CoI2O6 in P21 | DFT (PBEsol) (remark: doubtful) | theoretical maximum bandgap in the neighbourhood of the Fermi energy 0.385 eV; vs measured: band gap 3.7 eV (powder, optical absorption edge)
ordered Sn0.5Ge0.5(0001) in P63/mmc, 14.1 Å film, hydrogen-capped | hybrid DFT (HSE06) (remark: doubtful: it includes the strain energy of another functional's geometry) | surface energy referenced to the bulk and molecular H2 0.390 J m⁻²
Mg2Zn3S4Se in Cm | DFT (r2SCAN) | electron effective mass m* 0.22 mₑ
AuAg2S2 in I4/mmm, Se_S defect, 1 in 10 | vdW-DF-cx (remark: doubtful: it includes the strain energy of another functional's geometry) | substitution energy 0.27 eV
YPd6Ga4 in P-6m2, neutral Y-on-Pd antisite (4-fold site), 33-atom cell | optB88-vdW | average DOS within approximately ±0.4 eV of the Fermi level 0.409 states/eV per atom
La6SbTe3S2 in C2/m | PET-OMat-S (machine-learned potential) | bulk modulus K 58 GPa
rhombohedral Sb in R-3m, Au substituting for Sb, 6.25% Au | TM | average DOS within approximately ±0.4 eV of the Fermi level 0.407 states/eV per atom
SrAu2AgGe, (010)-oriented film, about 9 Å thick ({100} on the underlying tetragonal axes) | DFT (PBEsol) | average DOS within approximately ±0.2 eV of the Fermi level 0.432 states/eV per atom
MgAg3In3 in R-3, (10-11) surface, 12.7 Å film | DFT (r2SCAN) | average distance from each atom to its closest neighbor 2.782 Å | slab thickness d between the centres of the outermost atoms 11.60 Å | shortest nearest-neighbor distance 2.712 Å
Nb3Si2 in P4/mbm, Sr_Nb defect (6-fold site), 1 in 18 | DFT (r2SCAN) | substitution energy 3.32 eV
Ta4Cu3 in P6/mmm, neutral V_Ta defect (14-fold site), 28-atom cell | DFT (r2SCAN) | average outward movement of the atoms coordinating the defect site -0.089 Å | maximum atomic displacement in the host lattice 1.151 Å
Mg3Pd4Al2(0001) in P-3m1, 8.4 Å film | HSE03 (remark: doubtful: it includes the strain energy of another functional's geometry) | surface energy σ 0.87 J m⁻²